{"compound": "cubic perovskite barium zirconate", "method": "r²SCAN", "volume [Å³ per atom]": 14.9, "expt.": "volume 14.73 Å³/atom (diffraction)"}
{"compound": "LaYN2", "space_group": "P4/nmm", "system": "2 + 2 superlattice", "method": "GGA-PBEsol", "volume [Å³ per atom]": 16.3}
{"compound": "ZrTaV4 intermetallic", "space_group": "F-43m", "system": "periodic 1/1 multilayer", "method": "vdW-DF2", "volume [Å³ per atom]": 16.7}
{"compound": "ordered Cd0.5Hg0.5Te", "space_group": "P4/mmm", "system": "periodic 3/3 multilayer", "method": "GGA-PBEsol", "volume [Å³ per atom]": 27.2}
{"compound": "Ga2PSb", "space_group": "Cm", "method": "LDA", "volume [Å³ per atom]": 23.6}
{"compound": "KRbInCuCl6", "space_group": "F-43m", "system": "periodic 1/1 multilayer", "method": "GGA-PBEsol", "volume [Å³ per atom]": 24.8}
{"compound": "Sc2Ag2Cu2InGa", "space_group": "P-4m2", "system": "periodic 3/3 multilayer", "method": "HSE", "volume [Å³ per atom]": 17.2}
{"compound": "tetragonal barium peroxide", "method": "BEEF-vdW", "volume [Å³ per atom]": 17.3, "expt.": "volume 16.33 Å³/atom (diffraction)"}
{"compound": "hafnium titanium cobalt boride (HfTiCo2B6)", "space_group": "C2/m", "system": "periodic 2/2 multilayer", "method": "r²SCAN+rVV10", "volume [Å³ per atom]": 8.6}
{"compound": "HfTiWAl2Ga", "space_group": "P2/m", "system": "periodic 2/2 multilayer", "method": "PET-OMat-S (machine-learned potential)", "volume [Å³ per atom]": 16.9}
{"compound": "Cu2SnSb", "space_group": "P-6m2", "method": "PET-MAD-S 1.6 (machine-learned potential)", "volume [Å³ per atom]": 19.0}
{"compound": "CoRuCuAl2", "space_group": "P4mm", "system": "1 + 1 superlattice", "method": "PET-OMat-S (machine-learned potential)", "volume [Å³ per atom]": 12.6}
{"compound": "ordered Nb2Se1.5S1.5", "space_group": "P-1", "system": "periodic 2/2 multilayer", "method": "r²SCAN", "volume [Å³ per atom]": 19.5}
{"compound": "SrY2Se2S2", "space_group": "P2/m", "system": "3 + 3 superlattice", "method": "HSE", "volume [Å³ per atom]": 28.8}
{"compound": "palladium platinum boride (PdPtB)", "space_group": "P2/m", "system": "periodic 2/2 multilayer", "method": "r²SCAN", "volume [Å³ per atom]": 12.9}
{"compound": "HfZrFeNi intermetallic", "space_group": "Amm2", "method": "r²SCAN", "volume [Å³ per atom]": 16.0}
{"compound": "Hf2ZrScNb4 intermetallic", "space_group": "Cmm2", "system": "periodic 1/1 multilayer", "method": "r²SCAN", "volume [Å³ per atom]": 20.4}
{"compound": "MoCr5AlGa intermetallic", "space_group": "Pmm2", "system": "periodic 1/1 multilayer", "method": "MACE-MPA-0 (machine-learned potential)", "volume [Å³ per atom]": 12.8}
{"compound": "NiPtCu6", "space_group": "P4/nmm", "system": "2 + 2 superlattice", "method": "GGA-PBEsol", "volume [Å³ per atom]": 11.7}
{"compound": "Ti3Ta", "space_group": "Pmmn", "method": "r²SCAN", "volume [Å³ per atom]": 17.4}
{"compound": "CuNiAlB2", "space_group": "Cmmm", "system": "1 + 1 superlattice", "method": "r²SCAN", "volume [Å³ per atom]": 9.8}
{"compound": "VRh intermetallic", "space_group": "Cmmm", "method": "r²SCAN", "volume [Å³ per atom]": 13.4, "expt.": "VRh (P4/mmm): volume 13.58 Å³/atom (diffraction)"}
{"compound": "AGSe (AgGaSe2)", "space_group": "P-4m2", "method": "TPSS", "volume [Å³ per atom]": 25.5, "expt.": "AgGaSe2 (I-42d): volume 24.26 Å³/atom (diffraction)"}
{"compound": "ZrTiGaC", "space_group": "Pm", "system": "2 + 2 superlattice", "method": "GGA-PBEsol", "volume [Å³ per atom]": 15.0}